Simulation summary

Lu5Ni2Sb [I4/mcm] / r²SCAN / average volume per atom: 22.4 Å^3/atom
cubic Na4Pd9Pb3 [Pm-3m] / r2SCAN+rVV10 / ΔHf: -0.19 eV atom⁻¹
cubic La2NiIr [Fm-3m] / r²SCAN / formation energy with respect to competing phases: 124 meV atom⁻¹
orthorhombic Zr2Ga3Sn(001) surface [Pmma] / r²SCAN / surface energy σ: 0.74 J m⁻²
Ca4P2O [I4/mmm] / r²SCAN / average volume per atom: 21.6 Å^3/atom
monoclinic Ba2AuAl [P21/m] / r²SCAN / average volume per atom: 35.6 Å^3/atom
orthorhombic LaPaIr2(001) surface [Pmmn] / r²SCAN / surface energy σ: 0.65 J m⁻²
orthorhombic ordered Rb2Mg0.5Hg0.5F4 [Cmmm] / r2SCAN+rVV10 / formation energy with respect to competing phases: 2 meV atom⁻¹
rhombohedral Nb3Rh17(0001) surface [R-3m] / GGA-PBE / E_vac − EF: 5.09 eV
rhombohedral BiScO3 [R-3] / HSE / calculated VBM–CBM gap: 4.02 eV
trigonal In2Zr4N5 [P-3m1] / r²SCAN / magnetization M: 0.00 μ_B/atom
Cs4Sb2O5 [Amm2] / r²SCAN / average volume per atom: 28.2 Å^3/atom
AlInSb2 (thickness 0.95 um, dopant conc. 1E+15 cm-3) / VASP (mBJ) / reverse breakdown voltage VBR: 27.5 V / decimal logarithm of the current density due to tunnelling at breakdown: -13.7 A/cm² / electron drift velocity vd at breakdown: 0.383 10⁷ cm/s / electric field for a hole ionisation coefficient of 10⁴ cm⁻¹: 0.305 MV/cm
orthorhombic KNiIn4(110) surface [Cmcm], spin polarisation off / r²SCAN / surface energy σ: 0.60 J m⁻²
22 nm Si with [As] = 6×10²⁰ cm⁻³ on a background of [B] = 3×10¹⁸ cm⁻³ (anneal: 1250 °C, 0.04 s, interstitial multiplier 0.5) / our DFT code (PBEsol) / drive-in length: 6.22 nm / sheet resistance Rsq: 252 Ω/sq / doping profile steepness at the junction: 0.858 nm/decade / active surface doping concentration: 20.5 10¹⁹ cm⁻³
SiO2: α-quartz with 1 B, 2 O and 1 H added, structure e14843 / our DFT code (PBEsol) / E − E_start: -13.16 eV
orthorhombic Hf2Ge3Te(010) surface [Cmcm] / r2SCAN+rVV10 / surface energy σ: 0.22 J m⁻²
OsSi [Pm-3m], (210) surface / GGA-PBE / E_vac − EF: 4.80 eV
D in an W-based matrix with 20 ppm Ru solute (T = 300 °C) / PBE with harmonic transition-state theory and trapping / log10 of the effective diffusion coefficient in m² s⁻¹: -8.594 / decimal logarithm of the permeability coefficient Φ in mol s⁻¹ m⁻¹ Pa^(−½): -17.64
tetragonal BaCaRuSi(001) surface [P4/nmm] / r2SCAN+rVV10 / surface energy σ: 0.38 J m⁻²
cubic NiSbTe(100) surface [P213] / learned potential, on a structure that it relaxed and DFT didn't / C adsorption energy from a machine-learned potential (structure relaxed with the same potential): 4.21 eV / CH3 adsorption energy from relaxation with a machine-learned potential: 0.62 eV / adsorption energy difference E_ads(C) − E_ads(CH3) from MLIP relaxations: 3.59 eV
HP1-SiS2 [P21/c] / r²SCAN / ΔHf: -0.76 eV atom⁻¹; vs experimental value: SiS2 (Ibam): formation enthalpy -250.6 kJ/mol (298 K)
orthorhombic Pr4O4Se3 [Amm2] / r²SCAN / ΔHf: -3.01 eV atom⁻¹
hexagonal RbNi4Sn5 [P-6m2] / GGA-PBE / magnetization M: 0.00 μ_B/atom
ErNi2Sn2 [P21/m], (100) surface / learned potential, on a structure that it relaxed and DFT didn't / ΔE_H* (MLFF energy and relaxation, not DFT-relaxed): -0.69 eV / CH3 adsorption energy from a machine learning potential (structure relaxed with that potential, not DFT): 0.19 eV / MLIP adsorption energy of H relative to that of CH3 (MLIP-relaxed structure, no DFT relaxation): -0.87 eV
PtPb [P63/mmc] / r²SCAN / average volume per atom: 22.3 Å^3/atom; vs experimental value: volume 21.49 Å³/atom (diffraction)
tetragonal TmZrSb [I4/mmm] / r²SCAN (remark: 4f moments left out; the magnetic order is undecided) / magnetization M: 0.05 μ_B/atom
monoclinic AlSi38BC38N2 [Pm] / r²SCAN / ΔHf: -0.32 eV atom⁻¹
tetragonal CsPbOF [P4/nmm] / r2SCAN+rVV10 / ΔHf: -2.01 eV atom⁻¹
cubic CdBe15S16 [I-43m] / r²SCAN / average volume per atom: 15.0 Å^3/atom
thoreaulite (SnTa2O6), point defect H_i / r2SCAN, against HSE06's band edges / donor depth below Ec: 0.64 eV / Hi acceptor level above the VBM: 2.40 eV / distance of the deepest charge transition level from the closer band edge: 0.64 eV
trigonal CaZn2As2 [P-3m1] / r²SCAN / ΔHf: -0.81 eV atom⁻¹